Calculated properties

Q: What does EAM (force field) give for AuBe5-type ZrNi5 (space group #216) (under biaxial strain of -2.4% in the (111) plane)?
A: The energy relative to the unstrained structure is 12.39 meV per atom and the average in-plane normal stress (+ tensile, − compressive) is -7.140 GPa.

Q: What does DFT (PBE) give for InBAlN3 (space group #156)?
A: The electron effective mass m* is 0.26 m_0.

Q: What does DFT (PBEsol) give for Fe2GaN (space group #4) (under biaxial strain of +1% in the (010) plane)?
A: The electronic density of states near the Fermi level (within about 0.2 eV) is 0.639 states/eV per atom, the DOS spin polarization near EF is -55.75 %, the maximum local spin moment is 1.647 Bohr magnetons, the energy relative to the unstrained structure is 1.712 meV per atom and the average in-plane normal stress (+ tensile, − compressive) is 2.651 GPa.

Q: What does DFT (PBE) give for a freestanding sheet of BiSb3Se4Te2?
A: The E_vac − E_VBM is 5.5 eV.

Q: What does DFT (PBE) give for a sheet of WMoS4 (-0.75% biaxial strain in its plane)?
A: The energy relative to the unstrained structure is 1.953 meV per atom and the mean in-plane stress (σxx + σyy)/2 (negative in compression) is -1.309 N/m.

Task: estimate the DFT (PBE) result for Mn2GaAlGe2 (space group #99) (under biaxial strain of -0.8% in the (110) plane).
Answer: D(EF) 0.654 states/eV per atom, DOS spin polarization near EF -62.62 % and maximum local spin moment 1.845 Bohr magnetons

When InP (P63mc) is measured, the band gap is 1.42 eV (nanostructure, 300 K, photoluminescence).
Q: What does HSE06 hybrid DFT give for wurtzite InP (space group P63mc)?
A: The calculated band gap is 1.3 eV.

Task: estimate the DFT (PBE) result for Ga2Al2As3Bi (space group #6) (under biaxial strain of +1.5% in the (001) plane).
Answer: calculated band gap 0.0 eV